- La₄Cu₈Ge₂SbP₅ (space group Fmm2, orthorhombic): HSE06 cell volume per atom 18 Å^3/atom
- Sc₂HfIr₃ (space group P4/mmm, tetragonal): PET-OMAD-S (machine-learned potential) cell volume per atom 17 Å^3/atom
- Sr₃Au₂Ga₄ (space group C2/m, monoclinic): PBEsol cell volume per atom 24 Å^3/atom
- Au2CuIn (space group I4/mmm): r²SCAN cell volume per atom 17 Å^3/atom
- InGa3P2As2 (space group Cm): PBEsol cell volume per atom 23 Å^3/atom
- Nb₂Pd₂Pt (space group Cmcm, orthorhombic): SevenNet-0 (machine-learned potential) cell volume per atom 17 Å^3/atom
- V₃C₂ (space group Cmcm, orthorhombic): r2SCAN+rVV10 cell volume per atom 10 Å^3/atom
- NaLi₂Nb₃Rh₃In₃ (space group Imm2, orthorhombic): PBEsol cell volume per atom 16 Å^3/atom
- SnSi₈C (space group Cm, monoclinic): HSE06 cell volume per atom 19 Å^3/atom
- Fe6CoNi5Pt2 (space group Amm2): EAM (force field) cell volume per atom 11 Å^3/atom
- CaMg2Hg3O6 (space group C2/m): LDA cell volume per atom 14 Å^3/atom
- AlBiS₂ (space group R-3m, rhombohedral): r²SCAN cell volume per atom 22 Å^3/atom
- Sc₄SnC₂Se (space group P-6m2, hexagonal): PBEsol cell volume per atom 17 Å^3/atom
- BaSrGe₃ (space group Cmcm, orthorhombic): PET-OMAD-S (machine-learned potential) cell volume per atom 28 Å^3/atom
- CsBH₄ (space group F-43m, cubic): PBEsol cell volume per atom 16 Å^3/atom
- YSc₂Al₂N₅ (space group C2/m, monoclinic): r²SCAN cell volume per atom 11 Å^3/atom
- V₄Co₂Ni₃ (space group Fmm2, orthorhombic): PET-OMat-S (machine-learned potential) cell volume per atom 12 Å^3/atom
- TaVN (space group P3m1): PET-OMat-S (machine-learned potential) cell volume per atom 12 Å^3/atom
- NiAuBi₃ (space group P2₁/m, monoclinic): MACE-MPA-0 (machine-learned potential) cell volume per atom 26 Å^3/atom
- ScCr₂Te₄ (space group C2/m, monoclinic): PBEsol cell volume per atom 25 Å^3/atom
- Cu₂HgPbS₃Se (space group Cm, monoclinic): r²SCAN cell volume per atom 23 Å^3/atom
- Ba₂Sc₂Cu₂TeSe₅ (space group Amm2, orthorhombic): PBEsol cell volume per atom 24 Å^3/atom
- SrPd2Ge2 (space group I4/mmm): r²SCAN cell volume per atom 20 Å^3/atom
- Hf₃TiS₈ (space group R-3m, rhombohedral): PBEsol cell volume per atom 21 Å^3/atom
- TiNbMo₄Ru₂ (space group R-3m, rhombohedral): PET-MAD-S 1.6 (machine-learned potential) cell volume per atom 15 Å^3/atom
- AgAuCu₂F₁₂ (space group C2, monoclinic): SevenNet-l3i5 (machine-learned potential) cell volume per atom 13 Å^3/atom
- Sc₄CrCuC₄ (space group Cm, monoclinic): PBEsol cell volume per atom 13 Å^3/atom
- Nb₂SiC (space group P6₃/mmc, hexagonal): MACE-MPA-0 (machine-learned potential) cell volume per atom 14 Å^3/atom
- half-Heusler TiNiSb: MACE-MPA-0 (machine-learned potential) cell volume per atom 17 Å^3/atom [lab value: volume = 16.87 Å³/atom (diffraction)]
- CaRhP (space group P2₁3, cubic): SevenNet-0 (machine-learned potential) cell volume per atom 20 Å^3/atom
- Zr₂NbPd (space group P4/mmm, tetragonal): PET-OMAD-S (machine-learned potential) cell volume per atom 19 Å^3/atom
- Zr6InSb (space group Pm-3): r²SCAN cell volume per atom 22 Å^3/atom